Simulation summary

Crystal & Symmetry & System & Functional & Atomic volume [Å³/atom] & expt. \\
\hline
cubic MgZrIrIn & F-43m & - & vdW-DF & 18.9 & - \\
Rb3At2IBr3Cl3 & Cm & - & GGA-PBEsol & 35.6 & - \\
Ga2Al3P2Sb3 & R3m & at 1.5 GPa & DFT-LDA & 24.1 & - \\
orthorhombic Ba2InGaO5 & Ima2 & - & GGA-PBEsol & 15.5 & - \\
tetragonal NaCdPO4 & I-4 & - & r²SCAN & 15.4 & NaCdPO4 (Pna21): volume 12.71 Å³/atom (diffraction) \\
monoclinic Sr6Bi3IBr2 & C2/m & +3% biaxial strain in the (001) plane & r²SCAN & 40.3 & - \\
orthorhombic RuAgO3 & Pmmm & - & HSE & 12.0 & - \\
monoclinic BaSr3C8 & C2 & - & r²SCAN & 20.4 & - \\